Computed values

HSE run on rubidium strontium tin selenide Rb2SrSn2Se4 in C2/m, no. 12, (0 1 0) slab, film thickness 4.2 Å finished: computed band-gap energy = 1.78 eV
HISS run on CaZn3Ga in I4mm, (100) surface, 6.3 Å film finished: computed band-gap energy = 0.00 eV
r²SCAN run on intermetallic BaPt2In in R-3m, no. 166 finished: computed band-gap energy = 0.00 eV
B1WC run on Cl2Cs2I2Sn in I4/mmm, no. 139 finished: computed band-gap energy = 2.30 eV [experiment: optical gap 2.62 eV]
HSE run on La2Os4GaCu3C2 in I4mm finished: computed band-gap energy = 0.00 eV
HSE06@PBE run on rocksalt sodium chloride, (0 0 1) slab, film thickness 14.0 Å finished: computed band-gap energy = 6.40 eV [experiment: bulk NaCl (rock-salt, Fm-3m): band gap 8.5 eV (approximate)]
HSE12s run on NbPd2, (110) film, about 9 Å thick finished: computed band-gap energy = 0.00 eV
DFT-LDA run on Ca2Bi3 in C2/m, (100) surface, 12.0 Å film finished: computed band-gap energy = 0.00 eV